Sc5InN6 (space group C2/m), +1% biaxial strain in the (001) plane by PBEsol → volume 12 Å³/atom
GaAl5As6 (space group P3m1, no. 156) by PBEsol → volume 23 Å³/atom
Ca2MgPbGe2 (space group P-4m2, no. 115), P-4m2 order with 100% unlike pairs by MACE-MPA-0 (machine-learned potential) → volume 27 Å³/atom
TaTi3Si4 (space group Pmmm, no. 47), -3% uniaxial strain along [001] by PBEsol → volume 14 Å³/atom
Al2NP (space group P3m1, no. 156), -4.5% biaxial strain in the (0001) plane by PBE → volume 14 Å³/atom
Pd2Si (space group P6_3/mmc, no. 194), at 10 GPa by PBE → volume 14 Å³/atom [experiment: Pd2Si (P-62m) at ambient pressure: volume = 13.94 Å³/atom (diffraction)]
norsethite BaMgC2O6 (space group R-3m, no. 166), +2.25% biaxial strain in the (10-10) plane by PET-OMAD-S (machine-learned potential) → volume 12 Å³/atom [experiment: unstrained BaMgC2O6 (R-3m): volume = 12.21 Å³/atom (diffraction)]
Na3Sb (space group Pmm2, no. 25), +0.8% uniaxial strain along [010] by PBEsol → volume 28 Å³/atom [experiment: unstrained Na3Sb (P63/mmc): volume = 29.48 Å³/atom (diffraction)]
trigonal In2S3 (space group P-3m1, no. 164), +1% biaxial strain in the (0001) plane by PBE+D3(BJ) → volume 23 Å³/atom [experiment: unstrained In2S3 (R-3c): volume = 21.83 Å³/atom (diffraction)]
CrSnF6 (space group R-3) by PBEsol → volume 15 Å³/atom
Ca3In (space group Fm-3m, no. 225), -0.75% biaxial strain in the (111) plane by PBEsol → volume 31 Å³/atom
CaCdO2 (space group P4/mmm, no. 123) by SevenNet-l3i5 (machine-learned potential) → volume 14 Å³/atom
WTaS2Se2 (space group P-6m2, no. 187) by PBE+D3(BJ) → volume 19 Å³/atom
LaPb2NbO6 (space group Pmm2) by PBE → volume 18 Å³/atom
Na4CuPdF8 (space group P-1, no. 2), +0.8% biaxial strain in the (100) plane by r2SCAN → volume 13 Å³/atom
Y2TaNbO8 (space group C2, no. 5), +1.2% biaxial strain in the (010) plane by SevenNet-l3i5 (machine-learned potential) → volume 13 Å³/atom
Zr2WMoN4 (space group Cm, no. 8), +1% biaxial strain in the (001) plane by PET-OMAD-S (machine-learned potential) → volume 11 Å³/atom
SnSiO4 (space group Cmmm, no. 65), -1.5% biaxial strain in the (001) plane by rigid-ion Morse (force field) → volume 10 Å³/atom
La2RhZn (space group P4/mmm, no. 123) by PBE → volume 25 Å³/atom
gray tin (Sn), at 3 GPa by CHGNet 0.3.0 (machine-learned potential) → volume 34 Å³/atom [experiment: Sn (Fd-3m) at ambient pressure: volume = 34.19 Å³/atom (diffraction)]
SnHgSeTe (space group Pm, no. 6), -1.6% biaxial strain in the (100) plane by rVV10 → volume 29 Å³/atom
h-BN-type MgO, +1.5% uniaxial strain along [0001] by MACE-MPA-0 (machine-learned potential) → volume 11 Å³/atom [experiment: unstrained MgO (Fm-3m): volume = 9.34 Å³/atom (diffraction)]
GeSi5N8 (space group Pm, no. 6), -0.8% biaxial strain in the (001) plane by PBE → volume 11 Å³/atom
ZrTiO4 (space group Cm, no. 8), -0.8% uniaxial strain along [010] by PET-OMAD-S (machine-learned potential) → volume 13 Å³/atom